{"compound": "rhombohedral YAlF6", "space_group": "#148", "method": "r2SCAN+rVV10", "volume [Å³ per atom]": 13.2}
{"compound": "orthorhombic SrSc2Se4", "space_group": "#62", "method": "r2SCAN+rVV10", "volume [Å³ per atom]": 24.5}
{"compound": "tetragonal BaRu2P2", "space_group": "#139", "method": "DFT (PBE)", "volume [Å³ per atom]": 20.1}
{"compound": "NdIr3B2", "space_group": "P6/mmm", "method": "DFT (PBEsol)", "volume [Å³ per atom]": 13.5}
{"compound": "Eu2O2Te", "space_group": "I4/mmm", "experimental value": "volume 19.88 Å³/atom (diffraction)", "method": "r2SCAN meta-GGA", "volume [Å³ per atom]": 21.2}
{"compound": "rhombohedral BaAl2O(BO3)2", "space_group": "#155", "method": "r2SCAN+rVV10", "volume [Å³ per atom]": 14.8}
{"compound": "RbZnF3", "space_group": "P63/mmc", "method": "r2SCAN meta-GGA", "volume [Å³ per atom]": 16.1}
{"compound": "tetragonal Cs2HgO2", "space_group": "#139", "experimental value": "volume 27.46 Å³/atom (diffraction)", "method": "r2SCAN+rVV10", "volume [Å³ per atom]": 27.4}
{"compound": "tetragonal Ce3Pa17", "space_group": "#123", "method": "r2SCAN meta-GGA", "volume [Å³ per atom]": 24.5}
{"compound": "ThCr2Si2-type LaCo2Si2", "space_group": "#139", "experimental value": "volume 16.27 Å³/atom (diffraction)", "method": "DFT (PBE)", "volume [Å³ per atom]": 16.1}
{"compound": "monoclinic Sr2ThC6", "space_group": "#15", "method": "r2SCAN+rVV10", "volume [Å³ per atom]": 17.8}
{"compound": "triclinic TaSe2Cl2", "space_group": "#2", "method": "r2SCAN+rVV10", "volume [Å³ per atom]": 23.6}
{"compound": "trigonal LiIrSe2", "space_group": "#156", "method": "r2SCAN meta-GGA", "volume [Å³ per atom]": 20.0}
{"compound": "orthorhombic Tl2Cu2SiS4", "space_group": "#72", "method": "r2SCAN+rVV10", "volume [Å³ per atom]": 20.7}
{"compound": "tetragonal LuPtTe", "space_group": "#129", "method": "r2SCAN+rVV10", "volume [Å³ per atom]": 23.0}
{"compound": "orthorhombic Tl2SiP2", "space_group": "#72", "method": "r2SCAN+rVV10", "volume [Å³ per atom]": 25.0}
{"compound": "hexagonal Rb2ThF6", "space_group": "#189", "experimental value": "volume 17.29 Å³/atom (diffraction)", "method": "r2SCAN meta-GGA", "volume [Å³ per atom]": 17.4}
{"compound": "orthorhombic TlPbErO3", "space_group": "#62", "method": "r2SCAN meta-GGA", "volume [Å³ per atom]": 17.9}
{"compound": "monoclinic Y2CuO2Cl3", "space_group": "#11", "system": "no spin", "method": "r2SCAN+rVV10", "volume [Å³ per atom]": 19.1}
{"compound": "orthorhombic NdMg2Ni", "space_group": "#63", "method": "r2SCAN meta-GGA", "volume [Å³ per atom]": 21.6}
{"compound": "monoclinic Ca3YNi6", "space_group": "#10", "method": "r2SCAN meta-GGA", "volume [Å³ per atom]": 17.6}
{"compound": "Zr2TlPbP", "space_group": "P3m1", "method": "r2SCAN+rVV10", "volume [Å³ per atom]": 23.4}
{"compound": "cubic thorium monoarsenide (ThAs)", "space_group": "#225", "experimental value": "volume 26.62 Å³/atom (diffraction)", "method": "r2SCAN meta-GGA", "volume [Å³ per atom]": 27.2}
{"compound": "cubic cesium hexabromoselenate (Cs2SeBr6)", "space_group": "#225", "method": "r2SCAN+rVV10", "volume [Å³ per atom]": 33.8}
{"compound": "orthorhombic CaLa2PtGe2", "space_group": "#62", "method": "r2SCAN meta-GGA", "volume [Å³ per atom]": 26.5}
{"compound": "Ba3In2O5Cl2", "space_group": "I4/mmm", "experimental value": "volume 18.64 Å³/atom (diffraction)", "method": "r2SCAN meta-GGA", "volume [Å³ per atom]": 18.9}
{"compound": "tetragonal LaSbOSe2", "space_group": "#129", "method": "r2SCAN+rVV10", "volume [Å³ per atom]": 24.0}
{"compound": "trigonal Na3LiSc2O4F2", "space_group": "#156", "method": "BEEF-vdW", "volume [Å³ per atom]": 11.7}
{"compound": "orthorhombic bismuth oxyiodate (BiO(IO3))", "space_group": "#29", "experimental value": "volume 14.96 Å³/atom (296 K, diffraction)", "method": "HSE06+D3", "volume [Å³ per atom]": 14.5}
{"compound": "cubic BeCo2O4", "space_group": "#227", "method": "r2SCAN meta-GGA", "volume [Å³ per atom]": 8.1}
{"compound": "Bi3O3SBr", "space_group": "Pmn21", "method": "r2SCAN+D4", "volume [Å³ per atom]": 19.1}
{"compound": "tetragonal RbAcRh4As4", "space_group": "#123", "method": "r2SCAN+rVV10", "volume [Å³ per atom]": 21.1}